Simulation summary

CsKLi4AsP in Pmm2, on the lattice of CsRbLi4AsP by DFT (r2SCAN) => calculated band gap E_g 0.99 eV
Pt6AuSb in Fm-3m by r²SCAN+D3(BJ) => calculated band gap E_g 0.00 eV
MgPtCu4 in F-43m by hybrid DFT (HSE06) => calculated band gap E_g 0.00 eV
B3AlSb4 in Pm by DFT (r2SCAN) (remark: doubtful: the gap is so narrow that the bands may be crossed or inverted) => calculated band gap E_g 0.10 eV
BaRh3Sn2 in P6/mmm by HISS => calculated band gap E_g 0.00 eV
Sc5Ga3N8 in P4mm by hybrid DFT (HSE06) => calculated band gap E_g 1.44 eV
ordered MgS0.4Te0.6 in I-4m2 by BLYP => calculated band gap E_g 2.12 eV
ordered Sn0.1Ge0.9 in I-4m2 by hybrid DFT (HSE06) (remark: doubtful) => calculated band gap E_g 0.30 eV; vs measured: Sn0.1Ge0.9 (alloy, Fd-3m): smallest direct gap = 0.53 eV (film, 59 nm, 82 K, photovoltage spectroscopy)